Simulation summary

crystal & symmetry & system & functional & remark & result & experimental value \\
\hline
La2PdPtGe4 & C2/m & 2 + 2 superlattice & r2SCAN meta-GGA & - & calculated band-gap energy 0.0 eV & - \\
ZrNbGa & P4/nmm & - & SG4 & - & volume per atom 18 A^3/atom & - \\
NiZr & P2$_1$/m & - & RPA@r²SCAN & doubtful: it includes the strain energy of another functional's geometry & enthalpy of formation -0.4 eV/atom & NiZr (Cmcm): formation enthalpy -97.1 kJ/mol, or -0.503 eV/atom (powder, calorimetry) \\
NiPdSi & P4/nmm & - & mBEEF & doubtful: it includes the strain energy of another functional's geometry & enthalpy of formation -0.7 eV/atom & - \\
V5Pd & P4/mmm & - & AM05 & - & R at 589 nm 60.38 %; n at 589 nm 3.234; k at 589 nm 3.837; n at 193 nm 0.931; k at 193 nm 2.401 & - \\
Ir$_2$Ni$_4$Al$_2$C & P4/mmm & - & DFT-LDA & - & volume per atom 11 A^3/atom & - \\
NbMoS$_4$ & R$\bar{3}$m & SL with (m, n) = (1, 1) & DFT-LDA & - & near-Fermi-level density of states (DOS, window half-width ≈ 0.4 eV) 0.489 states/eV per atom & - \\
Ga$_2$Se$_2$S & I4$_1$md & - & SevenNet-0 (machine-learned potential) & - & enthalpy of formation -0.6 eV/atom & - \\